DFT results

## rhombohedral ZnIn₂S₄ (space group R3m, no. 160), +1% biaxial strain parallel to (0001)
HSE06+D3 results
lowest ω_opt(Γ) (< 0 if imaginary): 37.25 cm^-1

## Ba₃Ga₂O₆ (space group I4/mmm, no. 139)
PET-MAD-S 1.6 (machine-learned potential) results
lowest ω_opt(Γ) (< 0 if imaginary): 68.27 cm^-1

## B11 TiAu, uniaxially strained by +1.6% along [001]
rev-vdW-DF2 results
lowest ω_opt(Γ) (< 0 if imaginary): 102.7 cm^-1

## Ca₄La₄IrRu (space group I4/mmm, no. 139), -1% biaxial strain parallel to (001)
PET-OMat-S (machine-learned potential) results
lowest ω_opt(Γ) (< 0 if imaginary): -35.85 cm^-1

## AgGaSe₂ (space group P4̄m2, no. 115)
r²SCAN results
lowest ω_opt(Γ) (< 0 if imaginary): 37.16 cm^-1
average κ_L at 300 K: 1.530 W m-1 K-1
lattice thermal conductivity κ_⊥ (normal to c) at 300 K: 1.757 W m-1 K-1
c-axis lattice thermal conductivity at 300 K: 1.075 W m-1 K-1
isotopically pure lattice thermal conductivity κ_pure at 300 K, averaged over x, y and z: 1.539 W m-1 K-1
measured: AgGaSe2 (I-42d): thermal conductivity 1.1 W/(m K) (single crystal, in the basal plane), thermal conductivity 1 W/(m K) (single crystal, along c); AgGaSe2 (I-42d): thermal conductivity 1.1 W/(m K) (295 K, earlier value)

## VFe₃ (space group Pm3̄m, no. 221), +1% [111] uniaxial strain, lateral dimensions fixed
r²SCAN results
remark: doubtful
lowest ω_opt(Γ) (< 0 if imaginary): 171.0 cm^-1

## InGa₂AlAs₄ (space group R3m, no. 160)
PBEsol results
lowest ω_opt(Γ) (< 0 if imaginary): 40.65 cm^-1

## In4Si3GeO14 (space group Pm)
MACE-MPA-0 (machine-learned potential) results
lowest ω_opt(Γ) (< 0 if imaginary): 56.22 cm^-1

## Fe₂Si (space group P3̄m1, no. 164), under +1.5% shear between [0001] and [112̄0]
PBEsol results
lowest ω_opt(Γ) (< 0 if imaginary): 222.3 cm^-1

## MgAu₂Al (space group P4/mmm, no. 123)
HSE06 results
lowest ω_opt(Γ) (< 0 if imaginary): 42.30 cm^-1

## YPt₃P (space group P4mm, no. 99), -2% biaxial strain parallel to (001)
r²SCAN results
lowest ω_opt(Γ) (< 0 if imaginary): 77.96 cm^-1

## Sc₂SbAsO₆ (space group R3m, no. 160), +0.8% biaxial strain parallel to (101̄0)
PBEsol results
lowest ω_opt(Γ) (< 0 if imaginary): 61.11 cm^-1